{"formula": "hexagonal nickel(II) selenide", "case": "at 2.5 GPa", "xc": "DFT-PBEsol", "remark": "without LO-TO splitting", "maximum zone-center phonon frequency (no LO-TO splitting) [cm^-1]": 243}
{"formula": "Hg3SSeTe", "sg": "Imm2", "xc": "PET-OMat-S (machine-learned potential)", "mean atomic volume [A^3/atom]": 31.4}
{"formula": "TiMoIr3Co3", "sg": "P-4m2", "xc": "DFT-PBEsol", "mean atomic volume [A^3/atom]": 12.8}
{"formula": "Ga2TeSe", "sg": "P3m1", "case": "+1.6% uniaxial strain along [11-20]", "xc": "MACE-MPA-0+D3(BJ) (machine-learned potential)", "elastic strain energy [meV atom⁻¹]": 1.329, "uniaxial stress σ (positive in tension) [GPa]": 0.986}
{"formula": "GaVO4", "sg": "Cmmm", "xc": "DFT (r2SCAN)", "direction-averaged hole mass m_h (harmonic mean) [m_e]": 1.778}
{"formula": "AlB2-type titanium diboride", "sg": "P6/mmm", "xc": "PET-OMAD-S (machine-learned potential)", "mean atomic volume [A^3/atom]": 8.4, "expt.": "volume 8.59 Å³/atom (diffraction)"}
{"formula": "Ca2TiRuO6", "sg": "P4/mmm", "case": "on the lattice of Sr2TiRuO6", "xc": "hybrid DFT (HSE06)", "net magnetization [μ_B/atom]": 0.20}
{"formula": "TaNbN2", "sg": "P-3m1", "xc": "DFT-PBE", "elastic stiffness coefficient c33 [GPa]": 779.9, "elastic stiffness coefficient c44 [GPa]": 257.9, "VRH Poisson's ratio": 0.248, "longitudinal sound velocity v_l (polycrystalline) [km s⁻¹]": 7.059, "transverse wave speed c_T in a polycrystalline solid [km s⁻¹]": 4.087, "Debye temperature from elastic wave velocities [K]": 608.9}
{"formula": "Mg2IrNiO6", "sg": "P21/c", "xc": "PBE+U", "cell parameter a [angstrom]": 5.120, "lattice parameter b [angstrom]": 5.312, "cell parameter along the c axis [angstrom]": 9.123, "conventional unit cell angle β [degrees]": 123.9}
{"formula": "MgCd2Sn3O6", "sg": "P4mm", "xc": "vdW-DF-cx", "remark": "doubtful: it includes the strain energy of another functional's geometry", "ΔH_f [eV atom⁻¹]": -1.37}
{"formula": "WTiO4", "sg": "I-4m2", "xc": "SCAN", "calculated E_g [eV]": 0.00}
{"formula": "HfSiC2", "sg": "P3m1", "case": "-2% uniaxial strain along [0001]", "xc": "DFT-PBEsol", "cell parameter a [angstrom]": 3.378, "cell parameter along the c axis [angstrom]": 5.211, "density ρ [g/cm3]": 7.437, "average nearest-neighbour interatomic distance [angstrom]": 1.939, "min. Hf–1NN distance [angstrom]": 2.065, "d_max from Hf to its first coordination shell [angstrom]": 2.214}
{"formula": "CdHg4ZnSe6", "sg": "Cm", "xc": "DFT-PBEsol", "mean atomic volume [A^3/atom]": 27.5}
{"formula": "HfTi3O8", "sg": "P2", "case": "+2.25% biaxial strain in the (001) plane", "xc": "DFT-PBE", "d_max from O to its first coordination shell [angstrom]": 2.246, "strain perpendicular to the (001) plane [%]": -1.866}
{"formula": "Li2MnO2", "sg": "P-3m1", "case": "+1.5% uniaxial strain along [0001], other dimensions held", "xc": "SevenNet-l3i5 (machine-learned potential)", "remark": "without LO-TO splitting", "maximum zone-center phonon frequency (no LO-TO splitting) [cm^-1]": 538}
{"formula": "ScSiGeNbO8", "sg": "I-4m2", "xc": "DFT (r2SCAN)", "CBM effective mass [m_e]": 2.49}